{"compound": "β-InSe", "space_group": "P6_3/mmc, hexagonal", "system": "ultrathin sheet, 2L", "method": "r2SCANh+D4", "computed smallest direct gap [eV]": 2.043, "observed": "bulk InSe (P63/mmc): band gap 1.34 eV (single crystal, 17 K, optical absorption edge)"}
{"compound": "trigonal Cd3SSe2", "space_group": "P-3m1, trigonal", "system": "(10-10)-oriented surface, 10.2 Å thick film", "method": "optB88-vdW", "remark": "doubtful: it includes the strain energy of another functional's geometry", "surface energy [J/m2]": 0.83}
{"compound": "orthorhombic HfTaSi", "space_group": "Fmmm, orthorhombic", "method": "DFT (LDA)", "remark": "doubtful: it includes the strain energy of another functional's geometry", "formation energy [eV/atom]": -0.67}
{"compound": "monoclinic Hg2P3Cl", "space_group": "C2/c, monoclinic", "system": "(001)-oriented surface, 3.7 Å thick film", "method": "DFT-PBE", "ionization energy [eV]": 5.21}
{"compound": "monoclinic HfZrGe2O8", "space_group": "P2, monoclinic", "method": "DFT-PBEsol", "mean electronic relative permittivity": 4.298, "long-wavelength refractive index (mean over directions)": 2.073}
{"compound": "Ag", "space_group": "Fm-3m", "method": "EAM (force field)", "shear modulus (Hill average) [GPa]": 29.87, "Young's modulus (Hill average) [GPa]": 81.79, "elastic constant C11 [GPa]": 124.8, "elastic constant C12 [GPa]": 93.83, "elastic constant C44 [GPa]": 46.29, "observed": "shear modulus 30 GPa (polycrystal, annealed, commercial purity), Young's modulus 76 GPa (fcc), C11 124 GPa (fcc, 298 K), C12 89.7 GPa (single crystal, 293 K, isothermal), C44 45.4 GPa (fcc, single crystal, 298 K, adiabatic)"}
{"compound": "rhombohedral GaAl3As4", "space_group": "R3m, rhombohedral", "system": "(11-20)-oriented surface, 6.0 Å thick film", "method": "DFT (LDA)", "ionization energy [eV]": 5.44}
{"compound": "MgZnO2", "space_group": "P3m1", "method": "DFT (r2SCAN)", "volume [Å³/atom]": 11.8}
{"compound": "rhombohedral Ga2SeS", "space_group": "R3m, rhombohedral", "method": "PBE+D3(BJ)", "lattice constant a [Å]": 3.694, "lattice constant c [Å]": 23.40, "density [g/cm³]": 4.512, "mean distance to the nearest neighbour [Å]": 2.418, "mean spacing of the layers [Å]": 7.801}
{"compound": "trigonal GaAlAs2", "space_group": "P3m1, trigonal", "system": "Al-site Zn (site 3 of 3), 1 out of 9", "method": "MACE-MPA-0 (machine-learned potential)", "substitution energy [eV]": 0.85}
{"compound": "Ti2VN3", "space_group": "I4/mmm", "method": "PET-OMat-S (machine-learned potential)", "bulk modulus [GPa]": 260}
{"compound": "Zr2Se3S3", "space_group": "Pm", "system": "sheet, 1 layer", "method": "PBE+D3(BJ)", "mean distance to the nearest neighbour [Å]": 2.421, "height between the outermost atoms [Å]": 6.271, "lattice constant a [Å]": 3.677, "lattice constant b [Å]": 5.265}